BaAl2HfO6 in P4/mmm was studied in PBE (remark: doubtful), where its hole mass (harmonic mean over directions) equals 2.227 m_e.
Cd3Zn3C2Te2 in Cmm2 ((001)-plane biaxial strain: +1.2%) was studied in PBE, where its volume equals 21 Å³/atom.
Within r2SCAN, SrPb3 in Pm-3m (-2% biaxial strain in the (001) plane) is found to have a volume of 31 Å³/atom. Measurements on unstrained SrPb3 (P4/mmm) find a volume of 30.84 Å³/atom (diffraction).
Fe6Co5Ni in Pmmm was studied in PBE, where its formation energy equals 0.0 eV/atom.
A sheet of W2MoS3Se3 (+2.4% uniaxial strain in its plane, at right angles to a shortest lattice vector, other dimensions held) was studied in HSE06@PBE, where its calculated band gap equals 2.2 eV.
Ag4CuPdIn2 in Pmm2 was studied in SevenNet-0 (machine-learned potential) (remark: without LO-TO splitting), where its highest zone-center phonon frequency equals 156 cm-1.
Within LDA, Nb2AsP in Imm2 ((001)-plane biaxial strain: -1.5%) is found to have a volume of 16 Å³/atom.
Ge3Si11 in Imm2 (uniaxial strain ∥ [100]: -1.5%) was studied in GFN1-xTB (tight binding), where its energy relative to the unstrained cell equals 1.891 meV/atom and its uniaxial stress, positive in tension equals -1.810 GPa.
Na2MnCoAs2 in P-4m2 ((110)-plane biaxial strain: +0.8%) was studied in PBEsol (remark: doubtful), where its strain normal to the (110) plane equals -0.310 %.
Within PET-OMat-S (machine-learned potential), 4H-SiC (-2.4% strain along the [0001] axis, no transverse cell relaxation) (remark: without LO-TO splitting) is found to have a highest zone-center phonon frequency of 942 cm-1. When unstrained SiC (3-layer polytype, F-43m) is measured, the highest zone-centre phonon is 795 cm⁻¹ (Raman).
Within AM05, Cd4SSe3 in Cm (uniaxial strain ∥ [010]: +3%) is found to have a calculated smallest direct gap of 0.631 eV.
Within Stillinger-Weber (force field), ZnCd2Hg3S3Te3 in Cm (under biaxial strain of +1% in the (001) plane, other dimensions fixed) is found to have an energy relative to the unstrained cell of 2.409 meV/atom and a mean in-plane stress, positive in tension of 1.339 GPa.
Within rSCAN, Sn2Si3Ge5 in I-4m2 ((001)-plane biaxial strain: -2.4%) is found to have a mean in-plane stress, positive in tension of -3.428 GPa.
Within PBE, Y2Ni12P7 in P-6 is found to have a net magnetic moment of 0.0 μB/atom.
Within Tersoff (force field), Si3Ge5 in P-43m ((001)-plane biaxial strain: -0.5%) is found to have a lowest optical phonon at the zone centre (negative if imaginary) of 168.8 cm⁻¹.
Within PET-OMAD-S (machine-learned potential), KNa2Cl3 in Immm (uniaxial strain ∥ [100]: +1%) is found to have a volume of 25 Å³/atom.
Within PBEsol, Ta3NbRu4 in Pmmm (P = 6 GPa) is found to have a volume of 15 Å³/atom.
YLuO3 in R-3c was studied in PBE, where its volume equals 14 Å³/atom.
MgNb2O6 in P42/mnm was studied in PBEsol, where its lowest optical phonon at the zone centre (negative if imaginary) equals -90.26 cm⁻¹, its mean electronic relative permittivity equals 5.958, its long-wavelength refractive index (mean over directions) equals 2.441 and its birefringence (extraordinary less ordinary index) equals 0.104.
Within LDA, As2SeTe2 in C2/m is found to have a volume of 25 Å³/atom.
Within PBEsol, Sc5AlN6 in P2/m is found to have a volume of 11 Å³/atom.
ScBi2FeO6 in R3 (+2.25% biaxial strain in the (0001) plane) was studied in LAK (remark: not the ground state), where its net magnetic moment equals 0.5 μB/atom.
FeAl2O4F in P1 was studied in PBE+U, where its lattice constant a equals 6.551 Å, its lattice constant b equals 6.556 Å and its lattice constant c equals 7.705 Å.
Within PBE, BaHgPb in C2/m is found to have a volume of 35 Å³/atom.
In5P3As2 in R3m was studied in PBEsol+D3(BJ), where its formation energy equals -0.1 eV/atom.
Within PBEsol, KLaRu2O6 in P4/mmm (remark: doubtful) is found to have a net magnetic moment of 0.1 μB/atom.
LaPtSn in F-43m was studied in PBEsol, where its calculated band gap equals 0.0 eV.
Within PBE, Cs3ZnCl5 in I4/mcm (uniaxial strain ∥ [110]: +1.5%) (remark: doubtful) is found to have a hole mass (harmonic mean over directions) of 2.236 m_e.
InGa3Se4 in P3m1 was studied in PBE+D4, where its volume equals 25 Å³/atom.
tetragonal PbTiO3 in P4mm ((001)-plane biaxial strain: -1.5%) was studied in r²SCANh (remark: doubtful: the step to a band edge, which was taken from another method's bands, may not hold here), where its calculated smallest direct gap equals 3.993 eV.
Within PBEsol, CoPd in Pm-3m is found to have a net magnetic moment of 1.1 μB/atom. Experiment gives CoPd (alloy, Fm-3m) a saturation moment per atom of 1.165 μB (magnetic induction).
A nanosheet of NbSSe (-1.5% in-plane biaxial strain) was studied in r2SCAN (remark: doubtful), where its work function equals 5.7 eV.